Compound	Space group	lab value	Theory	V/N [Å^3/atom]
Ge<sub>2</sub>Ta<sub>4</sub>N<sub>3</sub>	P-6m2	-	r2SCAN	13
KNb12C8Se8	P-3m1	-	r2SCAN	18
Sc<sub>8</sub>HfB<sub>12</sub>N<sub>2</sub>F	P-3m1	-	r2SCAN	10
Sc4SeS3	Cmmm	-	r2SCAN	18
CaTi<sub>2</sub>O<sub>5</sub>	Cmmm	-	HSE06	11
ordered Sn<sub>0.25</sub>Ge<sub>0.5</sub>Si<sub>0.25</sub>	Cmcm	-	r2SCAN	25
KBiTeO<sub>6</sub>	P312	-	r2SCAN	17
Y<sub>11</sub>GeW<sub>12</sub>O<sub>48</sub>	P1	-	r2SCAN+U	13
MoTeO<sub>6</sub>	P-1	-	r2SCAN+U	12
In2Zr6C3Se6	P63/m	-	r2SCAN	21
zinc-blende CdSe	-	CdSe (P63mc): volume 28.05 Å³/atom (diffraction)	HSE06+D3	28
LiY7Ni7SiF40	P1	-	r2SCAN+U	14